Calculated properties

| compound | symmetry | system | theory | remark | result | experiment |
|---|---|---|---|---|---|---|
| K2TaNbO6 | #123 | +2.4% uniaxial deformation along [001] | DFT-PBE | - | mean atomic volume 13.3 Å³/atom | - |
| ordered IrGe0.5Si0.5 | #4 | +0.75% (001) biaxial strain | PBE+rVV10L | doubtful | near-Fermi-level density of states (DOS, window half-width ≈ 0.2 eV) 0.122 states/eV per atom | - |
| In3N2As | #156 | - | DFT (LDA) | - | mean atomic volume 18.5 Å³/atom | - |
| mercuric selenide | #152 | at the lattice parameters of HgS | DFT-PBE | - | near-Fermi-level density of states (DOS, window half-width ≈ 0.4 eV) 0.344 states/eV per atom | - |
| NaAlTe2 | #140 | - | SCAN | - | calculated energy band gap 1.74 eV | - |
| Mg2Co | #180 | - | SevenNet-l3i5 (machine-learned potential) | - | formation enthalpy 0.07 eV per atom | - |
| VW3 | #65 | +2.4% equibiaxial strain in (010), other strain components zero | r2SCAN+SOC | - | calculated energy band gap 0.00 eV | - |
| ZB gallium(III) arsenide | - | - | MS2 | - | bulk modulus B 74 GPa | bulk modulus 75 GPa (cubic) |
| K2ZnZrO4 | #216 | at 1.5 gigapascals | PET-MAD-S 1.6 (machine-learned potential) | - | mean atomic volume 21.3 Å³/atom | - |
| CoNi2GeSi2 | #6 | - | AM05 | - | near-Fermi-level density of states (DOS, window half-width ≈ 0.4 eV) 0.268 states/eV per atom | - |
| PbAl2ZrO6 | #155 | - | DFT (r2SCAN) | - | mean atomic volume 10.5 Å³/atom | - |
| SrNb2C2 | #10 | -3% (001) biaxial strain | DFT (r2SCAN) | - | maximum distance from Sr to its first-shell neighbors 3.795 Å; (001) out-of-plane strain 2.167 % | - |
| PtTa2P3F3 | #8 | - | PET-MAD-S 1.6 (machine-learned potential) | doubtful: it includes the strain energy of another functional's geometry | formation enthalpy -1.29 eV per atom | - |
| ordered In0.75Ga0.25Se | #156 | +1% (0001) biaxial strain | PBE+D3(BJ) | - | mean atomic volume 28.6 Å³/atom | - |
| B2 silver monofluoride | - | +1% (001) biaxial strain | SCAN | doubtful | near-Fermi-level density of states (DOS, window half-width ≈ 0.2 eV) 0.056 states/eV per atom | - |
| LiSbTi2S6 | R3 | - | GW (G0W0 from PBE) | - | calculated minimum direct band gap 1.410 eV | - |
| CuP2BiSe6 | #163 | +1.5% uniaxial deformation along [11-20], cell otherwise fixed | PBE+D3(BJ) | - | nearest-neighbor distance averaged over all atoms 2.319 Å; d_min(P–first shell) 2.211 Å; maximum distance from P to its first-shell neighbors 2.265 Å | - |
| Si6CGe5 | P3m1 | +3% biaxial strain in the (0001) plane | DFT-PBEsol | - | near-Fermi-level density of states (DOS, window half-width ≈ 0.4 eV) 0.091 states/eV per atom; mean biaxial stress (tension positive) 5.269 GPa | - |
| niobium arsenide | #109 | -1% (001) biaxial strain | WC | - | mean atomic volume 17.2 Å³/atom | unstrained NbAs (I41md): volume 17.39 Å³/atom (diffraction) |
| MgCdZn4O6 | Cm | - | SevenNet-l3i5 (machine-learned potential) | - | polycrystalline shear modulus in the Voigt-Reuss-Hill approximation 34.96 GPa; VRH Young's modulus 95.58 GPa; Poisson's ratio νH in the Hill approximation 0.367; isotropic aggregate VP 5.643 km s⁻¹; polycrystalline shear wave velocity 2.586 km s⁻¹; θD from the mean sound velocity 368.2 K | - |
| thallium bismuth sulfide | #166 | at 4 gigapascals | DFT-PBE | - | mean atomic volume 25.6 Å³/atom | TlBiS2 (R-3m) at ambient pressure: volume 26.59 Å³/atom (295 K, diffraction) |
| Rb6ClBr5 | #12 | +1% (100) biaxial strain | DFT-PBEsol | - | total energy per atom referenced to zero strain 0.621 meV atom⁻¹; mean biaxial stress (tension positive) 0.333 GPa | - |
| tetragonal lanthanum oxychloride | - | - | GW (G0W0 from PBEsol) | - | calculated energy band gap 6.80 eV | - |
| SnSiO4 | I-4 | - | DFT-PBE | - | minimum optical phonon frequency ω_min at the Γ point (imaginary modes negative) 116.5 cm^-1; average electronic part of the relative permittivity 2.613; isotropically averaged refractive index n(λ → ∞) 1.616; linear birefringence (e-ray index minus o-ray index) 0.022 | - |